Computed values

formula & symmetry & system & method & remark & result & measured \\
\hline
ZnCd2Te3 & P3m1 & under biaxial strain of -3.6% in the (0001) plane, other dimensions fixed & GLLB-SC & - & computed direct band gap 1.305 eV & - \\
Y2GeSiO7 & Pm & - & PBE & - & lattice parameter a 5.209 Å; length of lattice vector b 8.158 Å; lattice parameter c 7.522 Å; mass density 4.313 g/cm³; mean nearest-neighbour distance 1.785 Å; β (conventional cell) 109.8 deg & - \\
WO3 & Pm-3m & +0.8% biaxial strain in the (110) plane & LDA & doubtful & cell volume per atom 13.5 Å³/atom & unstrained WO3 (P21/c): volume = 13.22 Å³/atom (diffraction) \\
tetragonal NbNaO3 & P4/mbm & - & PBEsol & - & relative energy E_rel (reference: Pm-3m structure) -13.24 meV/atom & - \\
Co3Li4OF8 & Cm & - & SevenNet-0 (machine-learned potential) & - & cell volume per atom 10.0 Å³/atom & - \\
Co3NiCu3In & P-6m2 & - & PET-OMat-S (machine-learned potential) & - & min. optical phonon freq. at Γ (imag. as negative) 66.65 cm-1 & - \\
PbHfBa2O6 & P4/mmm & - & HSE06 & - & computed band gap Eg 1.55 eV & - \\
Ti5HfN6 & C2/m & [100] axis strained uniaxially by +0.8% & PBEsol & - & cell volume per atom 9.8 Å³/atom & - \\
VAlTe4 & - & ultrathin sheet, strained +0.8% along both in-plane axes & PBEsol & - & mean nearest-neighbour distance 2.715 Å; thickness t measured between outermost atomic centres 3.479 Å; shortest bond length from V to its first coordination sphere 2.676 Å; longest V–neighbour distance in the first coordination sphere 2.741 Å & - \\
ordered Sc0.75In0.25N & Pmmm & - & PBEsol & - & Debye temperature from elastic wave velocities 728.2 K & - \\
YLaMgO4 & I4mm & - & PBEsol & - & cell volume per atom 12.6 Å³/atom & - \\
Bi2Sb2SeTe5 & Cm & [010] axis strained uniaxially by +4.5% & PBE+D3(BJ) & - & lattice parameter a 19.73 Å; length of lattice vector b 4.476 Å; lattice parameter c 7.344 Å; mass density 7.140 g/cm³; mean nearest-neighbour distance 3.000 Å; shortest bond length from Te to its first coordination sphere 2.964 Å & - \\
Sb & Pm-3m & - & revPBE & doubtful & average DOS within approximately ±0.4 eV of the Fermi level 0.493 states/eV per atom & - \\
PtSSe & - & ultrathin sheet, strained +3% along both in-plane axes & r2SCAN & - & IP 6.16 eV & - \\
MoNbSe3Te & P3m1 & under biaxial strain of +2% in the (0001) plane, other dimensions fixed & rev-vdW-DF2 & - & computed band gap Eg 0.00 eV & - \\
ZrNbN2 & P-6m2 & +3% uniaxial strain along [11-20] & PBE & - & average DOS within approximately ±0.2 eV of the Fermi level 0.428 states/eV per atom; Fermi velocity averaged over the Fermi surface 4.149 10⁵ m/s; E(ε) − E(0) 13.02 meV/atom; uniaxial stress (+ tensile, − compressive) 11.92 GPa & - \\
Ni4SiPd3 & Pm & - & PBE & - & computed band gap Eg 0.00 eV & - \\
Si5Ge2CSn2 & Imm2 & - & PET-MAD-S 1.6 (machine-learned potential) & - & cell volume per atom 20.9 Å³/atom & - \\
AsI3 & P63 & - & rev-vdW-DF2 & - & computed band gap Eg 1.60 eV & AsI3 (R-3): band gap = 2.08 eV (293 K, indirect, optical absorption) \\
LiCl & P63mc & [0001] axis strained uniaxially by +0.8% & RPBE & - & cell volume per atom 22.7 Å³/atom & unstrained LiCl (Fm-3m): volume = 17.00 Å³/atom (diffraction) \\
Hf2RuNi & I4/mmm & - & PBE & - & cell volume per atom 16.6 Å³/atom & - \\
VNb2TaO10 & Pm & - & PBE & doubtful & harmonic average of the effective mass of holes over crystal directions 2.135 m_e & - \\
Ti2WNbO8 & Immm & [100] axis strained uniaxially by +3% & vdW-DF-cx & - & cell volume per atom 11.1 Å³/atom & - \\
BaMgOSe & Pm & - & PBE & doubtful & harmonic average of the effective mass of holes over crystal directions 0.775 m_e & - \\